Computed values

r²SCAN run on Zn2Ge2Sb3P (C2) finished: polycrystalline transverse sound velocity = 2.594 km s⁻¹, Debye temperature derived from elastic moduli = 289.1 K
HISS run on stannite-type Cu2CdSnSe4, Fe substitutional on Sn (Fe_Sn), 1 out of 4 finished: theoretical largest Eg near the Fermi energy = 1.035 eV, theoretical electronic gap between occupied and empty levels = 0.000 eV, total spin magnetic moment of the cell = 4 μ_B, largest local spin magnetic moment μ_spin = 3.913 μ_B [experiment: undoped Cu2CdSnSe4 (I-42m): band gap 0.96 eV]